Computed values

1. Rb2PdCuCl6 (Fm-3m): HSE atomic volume 23.9 Å³ per atom
2. tetragonal Ni5GeAl (P4/mmm): r2SCAN+rVV10 atomic volume 11.9 Å³ per atom
3. cubic barium silicide: vdW-DF3-opt2 atomic volume 25.3 Å³ per atom [experiment: BaSi2 (P-3m1): volume = 25.20 Å³/atom (diffraction)]
4. cubic Mg-In compound Mg7In (Fm-3m): GGA-PBEsol atomic volume 22.5 Å³ per atom
5. tetragonal Y-Sc-Rh compound Y2ScRh3 (P4/mmm): BEEF-vdW atomic volume 19.3 Å³ per atom
6. monoclinic GeSiCSn (Cc): HSE atomic volume 17.7 Å³ per atom
7. Cs3SbF6 (R3): PBEsol+D3 atomic volume 22.6 Å³ per atom
8. orthorhombic tantalum vanadium germanide Ta2VGe6 (C222): r²SCAN atomic volume 15.5 Å³ per atom
9. MgBeSbH (P3m1): rSCAN atomic volume 15.5 Å³ per atom
10. orthorhombic ordered Ba0.25Sr0.75O (Cmmm): TPSS atomic volume 18.4 Å³ per atom
11. Ga5AlN6 (P3m1): GGA-PBEsol atomic volume 11.2 Å³ per atom
12. fluorite-type mercury difluoride: LDA atomic volume 13.6 Å³ per atom [experiment: volume = 14.17 Å³/atom (diffraction)]
13. tetragonal ordered BeSe0.5Te0.5 (I-42d): TM atomic volume 19.3 Å³ per atom
14. cubic Hf-Rh-Zn compound HfRh2Zn (Fm-3m): r²SCAN atomic volume 15.1 Å³ per atom
15. cubic silver tetracyanoborate (AgBC4N4) (P-43m): r²SCAN atomic volume 18.9 Å³ per atom
16. rhombohedral scandium indium carbide ScInC (R-3m): r²SCAN (remark: doubtful: the cells may differ in a second way, such as a distortion that only some of them made, so their differences needn't come from the stated change) atomic volume 17.0 Å³ per atom
17. rhombohedral ruthenium aluminum chloride RuAlCl6 (R-3m), ε_[0001] = -1%, uniaxial: r2SCAN+rVV10 (remark: not the ground state) atomic volume 30.0 Å³ per atom
18. orthorhombic AlIn3As2Sb2 (Pmm2), ε_[010] = +1%, uniaxial: GAM atomic volume 32.9 Å³ per atom
19. orthorhombic ordered Ga0.8Al0.2N (Imm2): r²SCAN atomic volume 11.2 Å³ per atom
20. tetragonal Pb4Sb2O (I4/mmm): r²SCAN atomic volume 28.5 Å³ per atom
21. LaZrBiO6 (P312): r²SCAN atomic volume 15.2 Å³ per atom
22. trigonal ordered AlP0.5As0.5 (P3m1), (0001)-plane biaxial strain: +2.4%: HSE atomic volume 22.4 Å³ per atom
23. B1 cadmium monoxide, (001)-plane biaxial strain: +2.4%: PBEsol+D3(BJ) atomic volume 13.0 Å³ per atom [experiment: unstrained CdO (Fm-3m): volume = 12.95 Å³/atom (diffraction)]
24. hexagonal diamond elemental silicon: LDA atomic volume 19.6 Å³ per atom [experiment: Si (Fd-3m): volume = 20.02 Å³/atom (diffraction)]